DFT results

Se8Sn3Ti [P2/m, No. 10] (+3.6% strain along [100], no Poisson relaxation) was studied in HSE06+D3(BJ), where its calculated energy gap equals 0.00 eV.
Within PET-MAD-S 1.6 (machine-learned potential), CScSeY [P-3m1, No. 164] is found to have a lowest zone-center optical phonon frequency (negative if imaginary) of 85.94 1/cm.
Within DFT (LDA), AgSbSn2 [R-3m, No. 166] is found to have a calculated energy gap of 0.00 eV.
Within rVV10, AsHg2I2 [P-1, No. 2] (remark: without LO-TO splitting) is found to have a highest optical phonon frequency at Γ of 225 1/cm.
Cs4LiNa3Se4 [I-42m, No. 121] was studied in PET-OMAD-S+D3(BJ) (machine-learned potential), where its Hill shear modulus equals 12.20 GPa, its aggregate Young's modulus Y (VRH) equals 31.23 GPa, its Γ-point frequency of the computational cell's topmost phonon branch equals 279.5 1/cm, its mixing energy relative to CsNaSe and CsLiSe in the P4/nmm structure equals 10.77 meV per atom, its ν (Hill average) equals 0.280 and its polycrystalline longitudinal elastic wave velocity vl equals 3.030 km/s.
Within LDA (VWN), rutile SnO2 [P42/mnm] is found to have a calculated energy gap of 0.89 eV. As measured, it has a band gap of 3.54 eV (rutile, 298 K, direct).
Within hybrid DFT (HSE06), ordered SrS0.25Se0.75 [Pmmm, No. 47] (with the lattice vectors of Ba4SSe3) is found to have a calculated energy gap of 3.18 eV.
MgPtTiZn [F-43m, No. 216] was studied in hybrid DFT (HSE06), where its heat of formation equals -0.64 eV atom⁻¹.
cubic Li3Sb ([110]–[001] shear strain: +2.4%) was studied in RS-DDH, where its calculated min. direct gap equals 2.959 eV. In the lab, Li3Sb (Fm-3m) shows a smallest direct gap of 3.1 eV (film, optical).
Within r²SCAN+D3(BJ), MoO10V2W [P-4, No. 81] (remark: not the ground state) is found to have a Γ-point frequency of the computational cell's topmost phonon branch of 1007 1/cm, a largest local magnetic moment (spin contribution) of 0.735 μB and a mixing energy relative to VMoO5 and VWO5 in the P4/n structure of 0.164 meV per atom.
Au2CdS4Si [Pmn21, No. 31] (with the lattice vectors of Au2ZnSiS4) was studied in hybrid DFT (HSE06), where its calculated energy gap equals 2.27 eV.
Within DFT (LDA), NbPd [P4/nmm, No. 129] (remark: without LO-TO splitting) is found to have a highest optical phonon frequency at Γ of 234 1/cm.
HfNbWC2 [R3m] was studied in SevenNet-0 (machine-learned potential), where its V/N equals 13.4 A^3/atom.
Within mBEEF, Cs2F6Zr [P-3m1, No. 164] is found to have a V/N of 20.4 A^3/atom. In experiments on Cs2F6Zr (P-3m1), the volume is 19.81 Å³/atom (diffraction).
Mg3Pt2Ag [P4/mmm] was studied in hybrid DFT (HSE06), where its heat of formation equals -0.73 eV atom⁻¹.
HfN6Ta2V3 [P-6m2, No. 187] was studied in hybrid DFT (HSE06), where its V/N equals 9.6 A^3/atom.
CaV2O6 [C2/m] was studied in AM05+U, where its V/N equals 15.6 A^3/atom.
cubic Br6Cs2Hf (initially in the Fm-3m phase) was studied in DFT-PBEsol (remark: without LO-TO splitting), where its highest optical phonon frequency at Γ equals 198 1/cm.
Within MACE-MPA-0 (machine-learned potential), Br2Cl4GaGeRb [C2, No. 5] is found to have a Γ-point frequency of the computational cell's topmost phonon branch of 261.9 1/cm.
BaSiSr [F-43m, No. 216] was studied in DFT (r2SCAN), where its effective mass of electrons equals 1.14 mₑ.
Within DFT (r2SCAN), AlN4Sc2Y [P4mm, No. 99] (with the lattice vectors of Sc2InAlN4) is found to have a calculated min. direct gap of 0.216 eV.
CaAuAs [P63mc] was studied in PET-MAD-S 1.6 (machine-learned potential) (remark: doubtful; without LO-TO splitting), where its highest optical phonon frequency at Γ equals 213 1/cm.
Cl2MgO2Sn2 [C2/m, No. 12] was studied in r²SCAN+rVV10, where its lowest zone-center optical phonon frequency (negative if imaginary) equals 86.10 1/cm.
Within TPSS, In6Sb3Te2Se [C2/m] (remark: doubtful: it includes the strain energy of another functional's geometry) is found to have a heat of formation of -0.18 eV atom⁻¹.